Computed values

formula	symmetry	observed	method	atomic volume [Å^3/atom]
Sr2MoOS3	P1	-	r2SCAN	22.4
zinc hafnium nitride (ZnHfN)	P1	-	r2SCAN	13.0
magnesium hafnium nitride (Mg4HfN4)	R-3m	-	r2SCAN	11.3
BaZnSb2O5	I-4c2	-	r2SCAN	19.5
lanthanum magnesium nickel nitride (LaMgNiN2)	Pmmn	-	r2SCAN	16.0
chromium telluride (Cr2Te3)	P63/mmc	Cr2Te3 (P-31c): volume = 24.27 Å³/atom (diffraction)	r²SCAN+rVV10	25.2
magnesium zirconium oxide (MgZrO3)	R3c	-	r2SCAN	11.5
UOs3B	Pm-3m	-	PBEsol	14.4
olivine-type LiNiPO4	-	volume = 9.81 Å³/atom (diffraction)	HSE06	9.8
calcium gallium antimonide (CaGaSb2)	P21/m	-	r2SCAN	27.0
CaSi10N14	P3m1	-	r2SCAN	10.0
Co6AlSi	P4/mmm	-	r2SCAN	10.9